An atomically thin sheet of InGaTe2 was studied in LDA (remark: without LO-TO splitting), where its highest zone-center phonon equals 252 cm⁻¹.

Within PBEsol, Ag2InGe (Fm-3m) (on the lattice of Ni2InGe) is found to have a mean distance to the nearest neighbour of 2.615 Å and a mean distance from the Ag site to its 8 nearest neighbours of 2.615 Å.

HfNbTi2O8 (Cmm2) (+1% uniaxial strain along [100]) was studied in PBEsol, where its magnetic moment equals 0.06 μB per atom.

MoTe2 (P21/m) (-2.4% biaxial strain in the (001) plane) was studied in PBE+D3(BJ), where its lattice constant a equals 6.183 Å, its lattice constant b equals 3.387 Å, its lattice constant c equals 13.79 Å, its density equals 8.096 g/cm³, its mean distance to the nearest neighbour equals 2.723 Å and its shortest distance from Te to its first shell of neighbours equals 2.695 Å. In the lab, MoTe2 (monoclinic 1T', P21/m) shows a = 6.335, b = 3.471, c = 13.853 Å (powder, 300 K, X-ray pair distribution function refinement, on the paper's own axes). In the lab, unstrained MoTe2 (β, monoclinic, P21/m) shows a density of 7.67 g/cm³.

Within optB88-vdW, Al4Se3S (P3m1) is found to have a volume of 25.2 Å³ per atom.

Within PET-OMAD-S (machine-learned potential), t-HfO2 (ε_biax = -3% in the (001) plane) is found to have a volume of 10.4 Å³ per atom. Experimentally, unstrained HfO2 (P21/c) has a volume of 11.53 Å³/atom (diffraction).

Within PBEsol, Sn2O3 (P21/c) (fixed Pb2O3 cell) is found to have a computed smallest direct gap of 1.385 eV.

GaP (F-43m) (fixed InP cell) was studied in PET-OMAD-S (machine-learned potential), where its shear modulus (Hill average) equals 35.15 GPa, its Young's modulus (Hill average) equals 68.98 GPa, its elastic constant C11 equals 62.85 GPa, its elastic constant C12 equals 1.81 GPa, its elastic constant C44 equals 38.63 GPa and its Poisson's ratio (Hill average) equals -0.019. As measured, unstrained GaP (zincblende, F-43m) has a shear modulus of 58 GPa (isotropic polycrystal average), a Young's modulus of 142.9 GPa (isotropic polycrystal average) and a Poisson's ratio of 0.307.

Within rev-vdW-DF2, WTiMo2S8 (P-6m2) is found to have a volume of 18.1 Å³ per atom.

L12 YAl3 (Pm-3m) was studied in MACE-MPA-0 (machine-learned potential), where its shear modulus (Hill average) equals 60.49 GPa, its Young's modulus (Hill average) equals 142.5 GPa, its elastic constant C11 equals 139.4 GPa, its elastic constant C12 equals 40.84 GPa, its elastic constant C44 equals 69.37 GPa and its Poisson's ratio (Hill average) equals 0.178.

Within PBE, GeSi2N4 (Pm) (at 10 GPa) (remark: without LO-TO splitting) is found to have a highest zone-center phonon of 1050 cm⁻¹.

Within PBEsol, PbPtAs2 (R3m) (at 4 GPa) is found to have a density of states within about 0.2 eV of the Fermi level of 0.464 states/eV per atom and a mean Fermi velocity of 5.926 10⁵ m/s.

Within PBE+U, Sr3CaMn4O12 (C2) is found to have a largest spin moment on one atom of 3.230 μB.

Within r2SCAN, PdIrCo4Pt2 (P2/m) is found to have a magnetic moment of 1.15 μB per atom.

Mo2Se3Te (P3m1) (-0.8% biaxial strain in the (0001) plane) was studied in HSE06@PBE, where its computed band gap equals 1.15 eV. When Mo2Se3Te (alloy, P63/mmc) is measured, the optical gap is 1.42 eV (1 layer, photoluminescence peak).

Ba2VRuO6 (P4/mmm) (+3.6% shear, axes [100] and [001]) was studied in PET-OMat-S (machine-learned potential), where its energy relative to the unstrained cell equals 4.994 meV/atom and its shear stress equals 3.448 GPa.